Calculated properties

K2NiF4-type Ca2SiO4 in I4/mmm, Mn substituting for Si, 1 in 5 by PBEsol → total magnetic moment per cell 3 μB, largest atomic spin magnetic moment 2.368 μB
TiAu8 in I4/mmm by SevenNet-0 (machine-learned potential) → elastic constant C44 11.17 GPa, Γ-point frequency of the computational cell's topmost phonon branch 126.6 cm-1, Poisson's ratio (Voigt–Reuss–Hill average) 0.463, longitudinal sound speed in the polycrystalline material 3.036 km s⁻¹, transverse sound velocity vt of the polycrystalline aggregate 0.795 km s⁻¹, Debye characteristic temperature from elastic data 103.5 K
stannite CZGeSe by HSE06 → computed band gap 0.8 eV; vs experimental value: Cu2ZnGeSe4 (I-4): band gap = 1.38 eV (powder, diffuse reflectance)
Cd8S3Se3Te2 in Pm, neutral S-on-Te antisite (site 2 of 2), 32-atom cell by PBEsol → computed largest energy gap near the Fermi level 0.477 eV, computed occupied-unoccupied gap 0.477 eV
Ta2AuAl in P4/mmm, (110) surface, 8.1 Å film by HSE06 → computed band gap 0.0 eV
W3SeO12 in R-3 by SevenNet-l3i5 (machine-learned potential) → V/N 13 Å3/atom
Pd3Au4Cu intermetallic in C2/m by PBEsol → minimum optical phonon frequency ω_min at the Γ point (imaginary modes negative) 64.72 cm-1
La3CoAl3Sn2 intermetallic in P31m, neutral Al vacancy (V_Al), 27-site supercell, all Δμ = 0 relative to the elemental phases by mBEEF (remark: doubtful: it includes the strain energy of another functional's geometry) → energy of formation 1.3 eV
lanthanum rhodium nickel phosphide LaRhNiP2 in P4/nmm, (100) face, 8.1 Å thin film by HSE06 (remark: doubtful: it includes the strain energy of another functional's geometry) → surface energy σ 1.1 J/m2
zirconium vanadium carbide Zr3V3C in Fd-3m, Mo incorporated on the vanadium sublattice (Mo_V) (site 1 of 2), 1/12 substitution by PBEsol → density of states within about 0.4 eV of the Fermi energy 1.125 states/eV per atom
FeCuO in P4/nmm by rVV10 (remark: not the ground state; without LO-TO splitting) → highest phonon wavenumber at q = 0 (without LO–TO splitting) 416 cm-1
(11-20)-oriented O3-type sodium cobalt oxide surface, 7.2 Å thin film by PBEsol (remark: doubtful) → surface energy σ 1.5 J/m2